DFT results

In experiments on Ru (P63/mmc), a = 2.7, c = 4.28 Å (hcp, 298 K). With r2SCAN meta-GGA, we obtain for hcp Ru [P63/mmc] a length of lattice vector a of 2.704 Å and a length of lattice vector c of 4.261 Å.
Calculations on Ba6Al4(B6O13)(B6O14)(BO3)2 [P-1] with vdW-DF-cx yield a length of lattice vector a of 7.028 Å, a length of lattice vector b of 13.864 Å, a length of lattice vector c of 14.715 Å, a unit-cell parameter α of 86.21 °, a unit cell parameter beta of 89.12 ° and a lattice angle γ of 83.37 °.
Experimentally, BaEr2ZnO5 (Pnma) has a = 7.045, b = 12.298, c = 5.694 Å (orthorhombic green phase (BaY2CuO5 type), (Pbnm setting, x-ray powder Rietveld refinement, on the paper's own axes). With r2SCAN+D4, we obtain for BaEr2ZnO5 [Pnma] a length of lattice vector a of 12.193 Å, a length of lattice vector b of 5.650 Å and a length of lattice vector c of 6.982 Å.
Measurements on Y3Sc2Al3O12 (Ia-3d) find a = 12.324 Å. Calculations on Y3Sc2Al3O12 [Ia-3d] with r2SCAN+D4 yield a length of lattice vector a of 12.303 Å.
As measured, FeOCl (Pmmn) has a = 3.79 Å (on the paper's own axes). With PBE0, we obtain for FeOCl [Pmmn] a length of lattice vector a of 3.311 Å, a length of lattice vector b of 3.774 Å and a length of lattice vector c of 8.852 Å.
Measurements on NiB (Cmcm) find a = 2.93 Å (oC8, on the paper's own axes). With HSE06+D3, we obtain for CrB-type NiB a length of lattice vector a of 2.830 Å, a length of lattice vector b of 7.296 Å and a length of lattice vector c of 2.937 Å.
Experiment gives Cu3SbSe4 (I-42m) a = 5.654 Å. Calculations on Cu3SbSe4 [I-42m] with SCAN yield a length of lattice vector a of 5.656 Å and a length of lattice vector c of 11.251 Å.
In the lab, LiAl (Fd-3m) shows a = 6.376 Å. Calculations on beta-LiAl [Fd-3m] with MS2 yield a length of lattice vector a of 6.314 Å.
In experiments on Sr2AlNbO6 (Fm-3m), a = 7.779 Å (295 K, X-ray powder diffraction). Calculations on double perovskite Sr2AlNbO6 with r2SCAN+D4 yield a length of lattice vector a of 7.772 Å.
Experimentally, PrB6 (Pm-3m) has a = 4.133 Å. With r2SCAN+D3, we obtain for PrB6 [Pm-3m] a length of lattice vector a of 4.127 Å.
As measured, Bi2O3 (P21/c) has a = 5.849, b = 8.164, c = 7.504 Å (alpha, monoclinic, 300 K, synchrotron powder XRD, on the paper's own axes). With r2SCAN0, we obtain for bismite (Bi2O3) a length of lattice vector a of 5.805 Å, a length of lattice vector b of 8.327 Å, a length of lattice vector c of 7.515 Å and a unit cell parameter beta of 113.24 °.
Experimentally, Li2Te (Fm-3m) has a = 6.5 Å (fluorite, X-ray diffraction). Calculations on antifluorite Li2Te with HSEsol yield a length of lattice vector a of 6.443 Å.